Simulation summary

compound, symmetry, system, theory, remark, result, experimental value
C49 TiSi2, Cmcm, "(100) surface, 5.3 Å film", DFT (r2SCAN), -, work function Φ 4.54 eV, TiSi2 (Fddd): work function = 3.95 eV
W2Ga5, "P4/mbm, No. 127", -, PET-MAD-S 1.6 (machine-learned potential), -, average volume per atom 15.9 A^3/atom, -
zuktamrurite (iron diphosphide), -, "(010) facet, 11.2 Å thin film", DFT (PBEsol), doubtful, mean nearest-neighbor separation 2.196 Å; z_max − z_min of the slab's atomic positions 9.999 Å; smallest interatomic separation 2.116 Å, -
Hf3Si3P8, Imm2, -, optB88-vdW, -, N(E) within ~0.4 eV of EF 0.301 states/eV per atom, -
potassium metatantalate, "R-3, No. 148", -, BLYP, -, harmonic mean of the directional hole effective masses 2.977 m_0, -
Tl3VSe4, "I-43m, No. 217", "point defect P_Se, 12.5% P-doped", DFT (PBEsol), -, lattice constant a 7.576 Å; avg. dopant–NN distance 2.251 Å; ΔV_atom/V_atom -2.895 %, -
In3Ga2Al3N8, P3m1, "neutral N vacancy (next to 1 Ga and 3 In), 48-atom cell", DFT (PBE), -, average outward movement of the atoms coordinating the defect site -0.035 Å; largest displacement of a host atom 0.323 Å, -
InGa4N5, I-4, "C substituting for N (next to 4 Ga), 1 in 15", PBEsol+D3(BJ), -, theoretical largest energy gap near the Fermi level 1.112 eV; theoretical E_LUMO − E_HOMO 0.000 eV, "InGa4N5 (alloy, P63mc): band gap = 2.66 eV (film, 45 nm, band-edge photoluminescence peak)"